According to rev-vdW-DF2, trigonal GeBi3SbTe7 (space group P3m1) has a formation enthalpy of -0.20 eV/atom.
At the PET-OMAD-S (machine-learned potential) level, Hf3Cu4Ga2 (space group P-62m) shows a volume per atom of 15.3 Å3/atom.
At the r²SCAN level, monoclinic VNbAs2Cl2 (space group P2/m) ((010)-plane biaxial strain: +1%) shows a highest spin moment of any atom of 1.903 Bohr magnetons.
At the WC level, monoclinic Cr2F5 (space group C2/c) (remark: doubtful: it includes the strain energy of another functional's geometry) shows a formation enthalpy of -2.39 eV/atom.
At the rev-vdW-DF2 level, tetragonal LiInO2 (space group P4/mmm) (under 15 GPa) shows a frequency of the lowest Γ-point optical mode (negative values denote imaginary frequencies) of -391.4 cm^-1.
At the CHGNet 0.3.0 (machine-learned potential) level, monoclinic Mg2Cd2ZnHgTe6 (space group C2) ((100)-plane biaxial strain: +0.5%) shows a volume per atom of 34.5 Å3/atom.
According to PBEsol, ScRh6C2Se2 (space group Pm) has a mean density of states in a window of roughly ±0.4 eV centred on E_F of 0.607 states/eV per atom.
At the PBEsol level, cubic ordered Sc0.25In0.75N (space group Pm-3m) shows a volume per atom of 12.3 Å3/atom.
At the PBEsol level, rhombohedral Ta3WC4 (space group R-3m) (under uniaxial strain of +2% in the [0001] direction, other dimensions fixed) shows a mean density of states in a window of roughly ±0.2 eV centred on E_F of 0.349 states/eV per atom, a strain-induced change in total energy of 7.663 meV per atom and a stress along the uniaxial loading direction (positive for tension) of 11.24 GPa.
According to Stillinger-Weber (force field), cubic ordered ZnSe0.25S0.75 (space group P-43m) has a volume per atom of 20.8 Å3/atom.
According to r²SCAN, Zr2N (space group P42/mnm) (on the lattice of Ti2N) has a mean nearest-neighbour distance of 2.045 Å and an average Zr-site bond length (3 nearest neighbors) of 2.079 Å.
At the PBE+D3(BJ) level, orthorhombic ordered MoS1.5Se0.5 (space group Pmm2) ((010)-plane biaxial strain: +3.6%) shows a volume per atom of 19.0 Å3/atom.
At the LDA level, tetragonal Cd4SSeTe2 (space group P-42m) shows a volume per atom of 29.6 Å3/atom.
At the PBE level, tetragonal SiWO5 (space group I4mm) (under 3 GPa) (remark: doubtful) shows an average electron effective mass of 1.10 m_0.
According to PBEsol+U, CsCl-type DyAl has a mean density of states in a window of roughly ±0.2 eV centred on E_F of 1.974 states/eV per atom, a Fermi velocity averaged over the Fermi surface of 1.684 10⁵ m/s, a spin polarization near the Fermi level of -75.28 % and a highest spin moment of any atom of 4.342 Bohr magnetons.
According to PET-MAD-S 1.6 (machine-learned potential), rhombohedral InGa4Al3Sb8 (space group R3m) has a volume per atom of 29.9 Å3/atom.
According to PBEsol, RuCoNiSi6 (space group P3m1) (+1% biaxial strain in the (0001) plane) has a volume per atom of 13.5 Å3/atom.
When InSe (R3m) is measured, the formation enthalpy is -118 kJ/mol (at 298 K). According to r2SCAN+D4, γ-InSe (space group R3m) has a formation enthalpy of -0.67 eV/atom.
According to optB88-vdW, tetragonal Tc2Al (space group I4/mmm) (under uniaxial strain of -2.25% in the [001] direction, other dimensions fixed) has a mean density of states in a window of roughly ±0.2 eV centred on E_F of 0.557 states/eV per atom, a Fermi velocity averaged over the Fermi surface of 4.428 10⁵ m/s, a strain-induced change in total energy of 6.472 meV per atom and a stress along the uniaxial loading direction (positive for tension) of -6.746 GPa.
In experiments on Ge0.25Si0.75 (diamond-type random alloy, Fd-3m), the highest zone-centre phonon is 502 cm⁻¹ (film, 300 K, Raman scattering). According to LDA, rhombohedral ordered Ge0.25Si0.75 (space group R3m) (under 1 GPa) (remark: without LO-TO splitting) has a highest optical phonon frequency at Γ of 508 cm^-1.
According to PBEsol, ScAlO3 (space group R3m) (+2% uniaxial strain along [11-20], other dimensions held) has a mean nearest-neighbour distance of 1.919 Å, a shortest Al–neighbor distance in the first coordination shell of 1.866 Å and a distance from Al to its farthest first-shell neighbor of 1.909 Å.
At the r²SCAN level, cubic AgInSn (space group F-43m) shows a mean density of states in a window of roughly ±0.2 eV centred on E_F of 0.281 states/eV per atom and a Fermi velocity averaged over the Fermi surface of 10.10 10⁵ m/s.
At the PBE level, monoclinic ordered Ge0.5Si2.5N4 (space group Pm) (under uniaxial strain of -1% in the [100] direction) shows a distance from N to its farthest first-shell neighbor of 1.842 Å and an average Poisson strain of 0.271 %.
According to PBE, monoclinic Ta3VO10 (space group Pm) (under uniaxial strain of -1% in the [100] direction) has a calculated smallest valence-to-conduction band gap at the same k-point of 1.510 eV.